Crystal  Symmetry  System  Theory  Remark  Result  expt.
Ga2In3BN6  #156  -  GFN1-xTB (tight binding)  -  volume 13.7 Å³ per atom  -
Sr2SiN2Cl2  #12  -  r²SCAN+rVV10  -  lowest optical phonon at the zone centre (negative if imaginary) 92.45 cm⁻¹  -
PtCo3Si4  #146  -  SevenNet-l3i5 (machine-learned potential)  -  lowest optical phonon at the zone centre (negative if imaginary) 99.44 cm⁻¹  -
TiAl4C4  #164  +2% uniaxial strain parallel to [1-100]  DFT-PBE  -  lattice constant a 3.338 Å; lattice constant c 21.54 Å; density 3.302 g/cm³; mean distance to the nearest neighbour 2.020 Å; shortest distance from Al to its first shell of neighbours 1.930 Å; longest distance from Al to its first shell of neighbours 2.198 Å  -
ordered Ge0.25Si0.75O2  #12  -  PET-MAD-S 1.6+D3(BJ) (machine-learned potential)  -  volume 8.1 Å³ per atom  -
ordered ZnSe0.5Te0.5  #156  -  revTPSS  -  hole mass (harmonic mean over directions) 0.254 m_e  -
TiPO4  #63  (010) plane strained biaxially by -0.5%  DFT-PBEsol  -  longest distance from O to its first shell of neighbours 1.580 Å; strain normal to the (010) plane 0.447 %  -
InGa3Al2N6  Cm  +1% biaxial strain in the (001) plane  DFT (r2SCAN)  -  volume 11.9 Å³ per atom  -
Zn2CdHgTe4  Cm  -  DFT-PBEsol  -  mean distance from the Zn site to its 4 nearest neighbours 2.636 Å  -
Ca3Ga  Fm-3m  -  PET-MAD-S 1.6 (machine-learned potential)  -  formation energy -0.15 eV per atom  -
MoSe2  -  sheet, -1.5% biaxial strain in its plane  DFT-PBEsol  -  energy relative to the unstrained cell 6.907 meV/atom; mean in-plane stress, positive in tension -2.302 N/m  -
BrF3  #36  +3% uniaxial strain parallel to [001]  PBEsol+D3  -  hole mass (harmonic mean over directions) 1.839 m_e  -
ScMn2CrN  #123  -  DFT (LDA)  -  formation energy -0.43 eV per atom  -
AlScO3  #140  -  DFT-PBE  -  formation energy -3.06 eV per atom  -
TaSTe  #187  -  PET-OMat-S (machine-learned potential)  doubtful: it includes the strain energy of another functional's geometry  formation energy -0.61 eV per atom  -
GeO2  C2  -  DFT-PBEsol  doubtful  mean distance to the nearest neighbour 1.766 Å; lattice constant a 7.857 Å; mean distance from the Ge site to its 4 nearest neighbours 1.771 Å  -
antifluorite Na2S  #225  -  MACE-MPA-0+D3(BJ) (machine-learned potential)  -  volume 22.5 Å³ per atom  volume 23.39 Å³/atom (diffraction)
HfTiCrN3  #156  -2.4% uniaxial strain parallel to [0001]  DFT-PBEsol  -  net magnetic moment 0.00 μB per atom  -
VBiO4  #65  -  DFT-PBE  -  lattice constant a 7.041 Å; lattice constant b 7.133 Å; lattice constant c 3.139 Å; density 6.825 g/cm³; mean distance to the nearest neighbour 1.961 Å  VBiO4 (pucherite, Pbcn): density 6.57 g/cm³
Pt2GdC  #180  -  PBE+U  -  net magnetic moment 1.77 μB per atom  -
Mo3TaS8  #187  (0001) plane strained biaxially by +4.5%  DFT-PBEsol  -  density of states within about 0.4 eV of the Fermi level 0.201 states/eV per atom  -
Ta2ScYO8  #8  lattice parameters set to LaScTa2O8 values  hybrid DFT (HSE06)  -  calculated smallest direct gap 5.428 eV  -
InTe  -  nanosheet, biaxially strained in plane by -1%  DFT-PBE  -  electron affinity 3.91 eV  -
TiSi3C4  #156  pressurized to 4.5 GPa  DFT-PBEsol  -  lattice constant a 3.098 Å; lattice constant c 20.59 Å; density 3.496 g/cm³; mean distance to the nearest neighbour 1.895 Å; shortest distance from Ti to its first shell of neighbours 1.950 Å; longest distance from Ti to its first shell of neighbours 2.056 Å  -
Sn2HfSiO8  #35  -1.5% uniaxial strain parallel to [010]  DFT-PBEsol  -  longest distance from Si to its first shell of neighbours 1.824 Å; mean transverse strain 0.152 %  -
ordered Cs0.5Na0.5Cl  #63  -  PET-MAD-S 1.6 (machine-learned potential)  -  formation energy -2.17 eV per atom  -
Cr4AlCuS8  #216  (111) plane strained biaxially by -1%  DFT-PBE  -  volume 17.4 Å³ per atom  -
cubic pyrochlore Re2Cd2O7  -  -  WC  -  net magnetic moment 0.07 μB per atom  -
WSSe  -  sheet  SevenNet-0 (machine-learned potential)  without LO-TO splitting  highest zone-center phonon frequency 388 cm⁻¹  -
AlIn2N2As  #6  -  DFT-PBEsol  -  mean distance from the As site to its 4 nearest neighbours 2.494 Å  -
In  Im-3m  -  DFT-PBE  -  volume 27.5 Å³ per atom  In (I4/mmm): volume 26.02 Å³/atom (diffraction)
marcasite-type FeSe2  Pnnm  -  AM05  doubtful  hole mass (harmonic mean over directions) 0.648 m_e  -